Calculated properties

BLYP predicts that tetragonal Sr2BiTaO6 (P4/mmm) has a volume of 16.3 Å³ per atom.

r²SCAN gives GeGa2Se2Te2 (I-4m2) a volume of 24.7 Å³ per atom.

PET-OMat-S (machine-learned potential) predicts that orthorhombic Hf3TaSi8 (C222) (remark: without LO-TO splitting) has a highest zone-center phonon of 374 cm⁻¹.

PBE gives cubic ZrCo2 (Fd-3m) a density of states within about 0.2 eV of the Fermi level of 1.174 states/eV per atom.

PBEsol gives orthorhombic TaMo (Cmmm) a volume of 16.4 Å³ per atom.

PET-OMat-S (machine-learned potential) predicts that monoclinic Rb4NCl (C2/m) (remark: doubtful: it relaxed to a cell whose proportions differ from the given one's by over 8%) has a lowest optical phonon at the zone centre (negative if imaginary) of 39.88 cm⁻¹.

PBE0 predicts that monoclinic HfSeTe (P2/m) (+1.2% strain applied along the [100] axis) has a theoretical band gap of 0.00 eV.

r²SCAN predicts that tetragonal Ta4BC (I422) has a lattice constant a of 5.669 Å, a lattice constant c of 4.940 Å, a density of 15.62 g/cm³, a mean distance to the nearest neighbour of 2.441 Å, a shortest distance from C to its first shell of neighbours of 2.441 Å and a longest distance from C to its first shell of neighbours of 2.470 Å.

PBEsol gives Ag5CuSn2 (Pmm2) (+3% biaxial strain in the (001) plane, other dimensions held) a mean distance to the nearest neighbour of 2.901 Å, a shortest distance from Ag to its first shell of neighbours of 2.885 Å and a longest distance from Ag to its first shell of neighbours of 3.097 Å.

PBEsol predicts that hexagonal GaSc5N6 (P-6m2) has a volume of 12.8 Å³ per atom.

PBE gives orthorhombic ordered W0.5Mo0.5N (Imm2) (-2% strain applied along the [100] axis) a density of states within about 0.2 eV of the Fermi level of 0.535 states/eV per atom, a mean Fermi velocity of 5.795 10⁵ m/s, an energy relative to the unstrained cell of 7.197 meV/atom and a uniaxial stress, positive in tension of -11.03 GPa.

LDA gives trigonal VW3S7Se (P3m1) (keeping the NbW3S7Se lattice) a theoretical band gap of 0.00 eV.

PBEsol gives a sheet of VNBr (remark: doubtful) a work function of 5.48 eV.

PW91 gives ZrRu6Ge3Si3 (P-6m2) a density of states within about 0.4 eV of the Fermi level of 0.892 states/eV per atom.

MACE-MPA-0 (machine-learned potential) predicts that tetragonal BaMoO2S (P4/mmm) (remark: without LO-TO splitting) has a highest zone-center phonon of 340 cm⁻¹.

PBEsol gives GeSi3 (P3m1) (on the lattice of SnSi3) (remark: without LO-TO splitting) a highest zone-center phonon of 431 cm⁻¹. As measured, Si0.75Ge0.25 (diamond-type random alloy, Fd-3m) has a highest zone-centre phonon of 502 cm⁻¹ (film, 300 K, Raman scattering).

r²SCAN predicts that orthorhombic BaPbZr2O6 (Pmm2) has a volume of 14.8 Å³ per atom.

PBE gives tetragonal YCo4Al4Sn4 (I4/mmm) a formation energy of -0.28 eV per atom.

PBE gives tetragonal MnFeGe4 (I422) (-1% biaxial strain parallel to (100)) a magnetic moment of 0.44 μB per atom.

r2SCAN+rVV10 predicts that orthorhombic Zr2TiWSi4 (Pmm2) has a density of states within about 0.2 eV of the Fermi level of 0.397 states/eV per atom.

PET-MAD-S 1.6 (machine-learned potential) gives orthorhombic Sn2GePb (Pmm2) a lowest optical phonon at the zone centre (negative if imaginary) of 34.35 cm⁻¹.

EAM (force field) gives Co3Au (Pm-3m) (+4.5% uniaxial strain along [111]) an energy relative to the unstrained cell of 16.07 meV/atom and a uniaxial stress, positive in tension of 9.109 GPa.

PBE gives CsCl-type TiCu (starting from the CsCl-type structure) a formation energy of -0.05 eV per atom. As measured, TiCu (P4/nmm) has a formation enthalpy of -22.25 kJ/mol (calorimetry).

HSE06 predicts that low quartz (SiO2) (-3% biaxial strain parallel to (0001)) has a theoretical smallest direct gap of 8.089 eV. Experiment gives unstrained SiO2 (P42/mnm) an optical gap of 8.75 eV (single crystal, 290 K, optical absorption threshold).